Calculated properties

- Fe3Zn (space group Immm): PBEsol+DMFT computed band gap 0.00 eV
- Ti3Co2Ni intermetallic (space group C2/c), -1.5% uniaxial strain along [001]: DFT (PBEsol) density of states within about 0.4 eV of the Fermi level 0.723 states/eV per atom, energy relative to the unstrained cell 2.087 meV/atom, uniaxial stress, positive in tension -3.174 GPa
- Cd2Cu5S7 (space group R3m): PET-OMat-S (machine-learned potential) energy of formation -0.25 eV per atom
- palladium bromide (PdBr2) (space group Pa-3): HISS volume 22.2 Å³ per atom [experiment: PdBr2 (C2/c): volume 27.39 Å³/atom (diffraction)]
- Ni2AgAl4 intermetallic (space group I4mm): DFT (PBEsol) computed band gap 0.00 eV
- Al2CuS3I (space group Cm), +4.5% uniaxial strain along [100]: DFT (r2SCAN) energy relative to the unstrained cell 11.05 meV/atom, uniaxial stress, positive in tension 3.475 GPa
- Ga2TeS (space group P4/mmm): revTPSS density of states within about 0.2 eV of the Fermi level 0.345 states/eV per atom, mean Fermi velocity 8.951 10⁵ m/s
- MoPt4 intermetallic (space group R-3m): hybrid DFT (HSE06) bulk modulus 277 GPa
- hexagonal GaTe (space group P63/mmc), at 6 GPa: rev-vdW-DF2 computed band gap 0.00 eV [experiment: GaTe (P63/mmc): smallest direct gap 1.45 eV (film, optical transmission)]
- brannerite-type V2ZnO6, +1% uniaxial strain along [001]: DFT (r2SCAN) longest distance from O to its first shell of neighbours 1.841 Å, mean transverse strain -0.099 %
- lanthanum iridium cobalt oxide (LaIrCoO6) (space group P312), at 8 GPa: hybrid DFT (HSE06) net moment 0.33 μB per atom
- sodium rhodium sulfide (NaRhS2) (space group P-3m1): RPA@r2SCAN energy of formation -0.97 eV per atom
- gamma′-AlNi3, +1.6% uniaxial strain along [111]: AM05 mean Fermi velocity 2.032 10⁵ m/s
- FeCoNi2 intermetallic (space group I4/mmm), +2.4% biaxial strain in the (001) plane, other dimensions held: AM05 net moment 1.44 μB per atom
- HgGaAlSe3Te (space group P1): hybrid DFT (HSE06) computed band gap 2.01 eV
- lutetium bismuth oxide (LuBiO3) (space group R3c): optB88-vdW mean electron mass 0.73 electron masses
- GaP (space group Pa-3): DFT (PBEsol) (remark: doubtful: the gap is so narrow that the bands may be inverted) hole mass (harmonic mean over directions) 0.086 m_e [experiment: GaP (F-43m): hole mass 0.5 m_e (298 K)]
- IrInF6 (space group R-3m): optPBE-vdW (remark: doubtful: it relaxed to a cell whose proportions differ from the given one's by over 8%) mean electron mass 1.13 electron masses
- In4P2AsSb (space group P3m1): PET-OMat-S (machine-learned potential) energy of formation -0.16 eV per atom
- B1 CdO, +2.25% uniaxial strain along [001], other dimensions held: WC computed band gap 0.00 eV [experiment: unstrained CdO (Fm-3m): optical gap 2.5 eV]
- magnesium aluminum manganese sulfide (Mg2Al2MnS6) (space group C2/m): SCAN largest spin moment on one atom 4.405 μB
- calcium tantalum oxide (Ca3TaO6) (space group C2/m): MACE-MPA-0 (machine-learned potential) bulk modulus 100 GPa
- CrRbTeO6 (space group P312): mBJ (remark: doubtful) mean electron mass 7.52 electron masses
- AgSbTe2 (space group R-3m): DFT (PBEsol) volume 27.0 Å³ per atom [experiment: AgSbTe2 (P4/mmm): volume 27.91 Å³/atom (293 K, diffraction)]